Simulation summary

Crystal; Space group; System; Theory; Remark; Result; expt.
CrN; I4/mmm; -; CHGNet 0.3.0 (machine-learned potential); -; compression modulus 158 GPa; CrN (Pnma): bulk modulus 262 GPa (powder, 295 K, synchrotron XRD in a diamond-anvil cell)
MnLi; Pm-3m; -; DFT-PBEsol; not the ground state; cell volume per atom 13.8 Å³/atom; -
InAlNSb; R3m; -; AM05; doubtful; mean Fermi speed 4.208 10⁵ m/s; -
ZrSSe; -; free-standing 2D crystal; DFT (LDA); -; EA 5.45 eV; -